Calculated properties

Within HSE06@PBE, vacancy-ordered double perovskite cesium platinum iodide (+1.5% biaxial strain in (111), no Poisson relaxation) is found to have a theoretical direct band gap of 1.383 eV. When unstrained Cs2PtI6 (Fm-3m) is measured, the band gap is 1.3 eV (powder, experimental gap).
AlAs2In2P [Pm] ([001] axis strained uniaxially by +2%) was studied in HSE, where its theoretical direct band gap equals 0.923 eV.
C2N4O4Te3 [C2/c] was studied in HSEsol, where its theoretical direct band gap equals 1.291 eV.
Within PBE0, SrBi2S4 [Cmcm] is found to have a theoretical direct band gap of 2.172 eV and a median optical transition energy E_med of 4.704 eV.
As3CdCsMg3 [Pmm2] was studied in EV93, where its theoretical direct band gap equals 1.561 eV.
triclinic tetrathiafulvalene (C6H4S4) (under an applied pressure of 2 GPa) was studied in DD-r2SCANH, where its theoretical direct band gap equals 3.122 eV.
Within HSE, PbS7Zn6 [R3m] (using the CdZn6S7 cell parameters) is found to have a theoretical direct band gap of 1.944 eV.
Ba5Bi2OS [P4/mmm] was studied in SCAN, where its theoretical direct band gap equals 0.712 eV.